crystal, symmetry, case, lab value, theory, remark, result
NbSiC2, P63mc, -, -, revPBE, -, density of states within about 0.2 eV of the Fermi energy 0.450 states/eV per atom
GaAlN2, R-3m, -, -, DFT (PBEsol), -, theoretical lowest direct bandgap 2.789 eV
InNbO4, C2/m, -, -, SCAN, doubtful, average electron effective mass 2.93 m0
monoclinic ReMoP2Cl2, "Cm, no. 8", -1.5% biaxial strain in the (100) plane, -, DFT (PBE), -, theoretical VBM–CBM gap 0.00 eV
MoTe2, -, "freestanding sheet, +4.8% uniaxial strain along a shortest lattice vector, other dimensions held", -, PBE0@PBE, -, ionization potential (IP) 5.45 eV
rhombohedral La2NP, "R-3m, no. 166", -1% biaxial strain in the (0001) plane, -, DFT (PBE), -, strain-induced change in total energy 2.362 meV/atom; ⟨σ∥⟩ (tension positive) -1.642 GPa
monoclinic Zn4SSeTe2, "Pm, no. 6", at 1.5 GPa, -, DFT (PBEsol), -, V/N 24.2 Å³ per atom
AlB2Sb3, P-6m2, -, -, PBE+D3(BJ), -, cell parameter a 3.705 Å; cell parameter along the c axis 22.13 Å; crystal density 5.224 g/cm^3; nearest-neighbor distance averaged over all atoms 2.242 Å
orthorhombic Al5P4As, "Imm2, no. 44", -2% uniaxial strain along [100], -, DFT (PBEsol), doubtful, low-frequency dielectric constant 10.7
spinel Si3N4, -, -, Si3N4 (amorphous): electronic permittivity 3.8, DFT (PBEsol), -, min. optical phonon freq. at Γ (imag. as negative) 309.4 cm^-1; mean high-frequency relative permittivity 5.300
rhombohedral Co2P2S3Se3, "R3, no. 146", -, -, r2SCAN+rVV10, -, formation energy per atom -0.30 eV per atom
rhombohedral Ta2LiKO6, "R32, no. 155", -, -, DFT (PBE), -, hole conductivity effective mass (directional harmonic mean) 2.132 m0
monoclinic Sn3S2Se, "P2/m, no. 10", on the lattice of Pb3S2Se, -, DFT-LDA, -, theoretical VBM–CBM gap 0.00 eV
rhombohedral SnGe3, "R3m, no. 160", -1% biaxial strain in the (0001) plane, -, DFT (PBEsol), "doubtful: the k-mesh, or the interpolation on it, may be too coarse", density of states within about 0.2 eV of the Fermi energy 0.067 states/eV per atom
monoclinic AlGaO3, "Cm, no. 8", -, "AlGaO3 (alloy, R-3c): band gap 6.45 eV (film, XPS energy-loss onset)", HSE06@PBE, -, theoretical VBM–CBM gap 4.76 eV
monoclinic PtVSe4, "P2/m, no. 10", at 1 GPa, -, r2SCAN+rVV10, -, V/N 20.6 Å³ per atom
Co2CuAl2, R-3m, -2.4% biaxial strain in the (0001) plane, -, DFT (PBEsol), -, density of states within about 0.2 eV of the Fermi energy 1.134 states/eV per atom; spin polarization P close to the Fermi level -52.24 %; largest on-site spin moment 1.032 μ_B
Sn4PbGeSe6, C2/m, -, -, rSCAN, doubtful: it includes the strain energy of another functional's geometry, formation energy per atom -0.40 eV per atom
trigonal WMoSe4, "P-3m1, no. 164", -1.2% uniaxial strain along [11-20], -, PBE+D3(BJ), -, cell parameter a 3.275 Å; cell parameter along the c axis 25.57 Å; crystal density 8.391 g/cm^3; nearest-neighbor distance averaged over all atoms 2.526 Å; shortest bond length from Se to its first coordination sphere 2.522 Å; maximum distance from Se to its first-shell neighbors 2.539 Å
tetragonal V2Se5, "I4/mmm, no. 139", at 6 GPa, -, DFT (PBE), -, V/N 27.8 Å³ per atom
monoclinic Mo3Ti3Hf2N8, "Pm, no. 6", -, -, DFT (PBE), -, formation energy per atom -1.16 eV per atom
orthorhombic SiGe7, "Amm2, no. 38", -, -, DFT-LDA, -, V/N 23.7 Å³ per atom
trigonal Al5InSb6, "P3m1, no. 156", -, -, DFT (PBEsol), -, V/N 30.2 Å³ per atom
orthorhombic Sn2SSe, "Amm2, no. 38", -, -, HSE03, -, theoretical VBM–CBM gap 0.49 eV
B2 ZnAu, "Pm-3m, no. 221", -, -, DFT (PBE), doubtful, crystal density 13.44 g/cm^3
tetragonal ZnMnNa2Sb2, "P-4m2, no. 115", "+3% biaxial strain in the (001) plane, other dimensions held", -, DFT (PBE), -, magnetic moment per atom 0.00 μB/atom
orthorhombic CuInO, "Cmme, no. 67", -, -, DFT (PBEsol), -, V/N 17.0 Å³ per atom
Sn3GeSi2N8, Pm, -, -, DFT (PBEsol), doubtful, formation energy per atom -0.28 eV per atom
rhombohedral MoTaCN, "R3m, no. 160", -, -, LAK, -, theoretical VBM–CBM gap 0.00 eV
chalcopyrite GaAgTe2, -, -, volume 29.51 Å³/atom (diffraction), r2SCAN meta-GGA, -, V/N 30.7 Å³ per atom
trigonal Al8Te4Se3S, "P3m1, no. 156", -, -, r2SCAN+D3(BJ), -, hole conductivity effective mass (directional harmonic mean) 0.456 m0
trigonal Ga3PAs2, "P3m1, no. 156", P3m1 order with 33% unlike pairs, -, HSE06@PBE, -, theoretical lowest direct bandgap 1.448 eV